* HgZn₅S₅Se in P3m1, ε = -2.4% along [0001], all other strain components zero: GGA-PBEsol calculated minimum direct energy gap 1.103 eV
* ZnGa₃AsTe₄ in P1, cell parameters taken from ZnIn₃AsTe₄: AK13 calculated minimum direct energy gap 1.154 eV
* ordered Hg₀.₆Zn₀.₄S in R3m: GGA-PBEsol (remark: doubtful: the gap is so narrow that the bands may be crossed or inverted) calculated minimum direct energy gap 0.143 eV
* fcc Ar: HSE06+D3 calculated minimum direct energy gap 10.19 eV, modulus of rigidity (Hill average) 1.10 GPa, isotropic Young's modulus in the Voigt–Reuss–Hill (VRH) scheme 2.83 GPa, elastic stiffness coefficient c11 3.09 GPa, elastic stiffness coefficient c12 1.82 GPa, elastic stiffness coefficient c44 1.58 GPa; vs lab value: band gap 14.19 eV (fcc), shear modulus 1 GPa (solid, 76.8 K, Hill average of single-crystal elastic constants), Young's modulus 3.5 GPa (solid, 0 K), C11 4.39 GPa (single crystal, 0 K, ultrasonic pulse-echo at 3-77 K), C12 1.37 GPa (solid, single crystal, 80 K), C44 2.25 GPa (fcc, 10 K)